Computed values

The (11-20) surface of Zr2IrAuSn2 (R3m) (11.3 Å film) was studied in DFT-PBE, where its calculated electronic band gap equals 0.0 eV. The (11-20) surface of NaMoO2 (R-3m) (8.5 Å film) was studied in DFT-r2SCAN, where its calculated electronic band gap equals 0.0 eV. Within PBE0@PBE, a 2D sheet of Bi3SbS2Te4 (Cm) (2 ML) is found to have a calculated electronic band gap of 1.4 eV. Within DFT (LDA), YO (Fm-3m) is found to have a calculated electronic band gap of 0.0 eV. Within DFT-PBEsol, KPbBr3 (Amm2) is found to have a calculated electronic band gap of 2.0 eV. A (010)-oriented surface of ordered In0.5Al0.5N (Pmc21) (d_slab = 17.3 Å) was studied in DFT-r2SCAN, where its calculated electronic band gap equals 1.4 eV. When In0.5Al0.5N (alloy, wurtzite, P63mc) is measured, the optical gap is 2.56 eV (film, sputtered on sapphire, degenerate n-type 10^20-10^21 cm-3, Burstein-Moss shifted). Within HSE06@PBE, a (10-10) thin film of ZnS (t ≈ 13 Å, outermost S atoms replaced with Te) is found to have a calculated electronic band gap of 1.5 eV. In2Ga2AlP4As (Cm) was studied in B3LYP, where its calculated electronic band gap equals 2.2 eV. A 2D sheet of ordered PtS0.5Se1.5 (Pm) (1L nanosheet) was studied in r2SCAN+D3(BJ), where its calculated electronic band gap equals 1.6 eV. Within r2SCAN+D3(BJ), a 2D sheet of ZrTaS2Se2 (Pm) (1L nanosheet) is found to have a calculated electronic band gap of 0.0 eV. A (100)-oriented surface of ordered Ge0.2Si0.8 (C2/m) (d_slab = 11.3 Å, hydrogen termination) was studied in GLLB-SC, where its calculated electronic band gap equals 1.9 eV. Experimentally, Ge0.2Si0.8 (alloy, amorphous) has an optical gap of 1.62 eV (film, hydrogenated (a-Si1-xGex:H), glow discharge). Within GFN1-xTB (tight binding), BN (F-43m) is found to have a calculated electronic band gap of 9.8 eV. As measured, BN (F-43m) has a band gap of 6.4 eV (cubic). Within DFT-r2SCAN, a (110)-oriented surface of MgO (d_slab = 14.9 Å) is found to have a calculated electronic band gap of 2.7 eV. In experiments on bulk MgO (Fm-3m), the band gap is 7.7 eV (approximate). Within DFT-PBE, a (11-20)-oriented surface of ordered Zn0.5Hg0.5Te (R3m) (d_slab = 4.5 Å) is found to have a calculated electronic band gap of 1.6 eV. Within DFT-HSE06, CrPSe4 (C2/m) is found to have a calculated electronic band gap of 1.0 eV. YSbI6 (R3) was studied in r2SCAN+D3(BJ), where its calculated electronic band gap equals 2.8 eV. Within PBEsol+D3(BJ), AlSb is found to have a calculated electronic band gap of 1.1 eV. In experiments on it, the band gap is 1.62 eV (cubic, 298 K). Within r2SCAN+D3(BJ)-ATM+SOC, SbNbS4 (P2/m) is found to have a calculated electronic band gap of 0.0 eV. Within HSE06@PBE, a 2D sheet of α-SnSe (Pnma) (2 ML) is found to have a calculated electronic band gap of 1.3 eV. Measurements on SnSe (alpha phase, Pnma) find a band gap of 1.4 eV (few layers, film, 6 layers, 4.2 K, scanning tunneling spectroscopy). GaBAl10N12 (P1) was studied in PBE0, where its calculated electronic band gap equals 5.8 eV. ordered Ta0.25Nb0.75N (Pmm2) was studied in HSEsol, where its calculated electronic band gap equals 0.0 eV. Within HSE06@PBE, GaAl2P3 (Imm2) is found to have a calculated electronic band gap of 2.3 eV. A (11-20)-oriented surface of ordered In0.75Ga0.25N (R3m) (d_slab = 3.4 Å) was studied in DFT-PBEsol, where its calculated electronic band gap equals 1.3 eV. Within SCAN, the (11-20) surface of Mg2AsCl (R3m) (6.5 Å film) is found to have a calculated electronic band gap of 1.0 eV. A (110)-oriented surface of elpasolite K2NaAlF6 (d_slab = 8.6 Å) was studied in DFT-r2SCAN, where its calculated electronic band gap equals 6.3 eV. A (11-20)-oriented surface of TiTaRu4Al2 (R-3m) (d_slab = 8.6 Å) was studied in DFT-PBEsol, where its calculated electronic band gap equals 0.0 eV. Within PBEsol+D3(BJ), a (001)-oriented surface of orthorhombic BaBr2 (Pnma) (d_slab = 19.7 Å) is found to have a calculated electronic band gap of 4.6 eV. Within r2SCAN+rVV10, a (010)-oriented surface of alpha-Bi2O3 (d_slab = 8.1 Å) is found to have a calculated electronic band gap of 2.9 eV. In experiments on bulk Bi2O3 (P21/c), the band gap is 2.8 eV (approximate). The (110) surface of Mg3ZnS4 (P4/mmm) (5.1 Å film) was studied in DFT (LDA), where its calculated electronic band gap equals 2.0 eV. ordered Mg0.5Zn0.5O (P4/mmm) was studied in HSE06@PBE, where its calculated electronic band gap equals 3.3 eV. Measurements on Mg0.5Zn0.5O (alloy, P63mc) find a band gap of 4.5 eV (film). Within PBE0, a (110)-oriented surface of ordered Sc0.5In0.5N (P4/mmm) (d_slab = 6.8 Å) (remark: doubtful: the step to a band edge, which was taken from another method's bands, may not hold here) is found to have a calculated electronic band gap of 1.4 eV. GaTe (R3m) was studied in HSE06@PBE, where its calculated electronic band gap equals 0.5 eV. As measured, GaTe (monoclinic layered, C2/m) has a band gap of 1.66 eV (photoluminescence).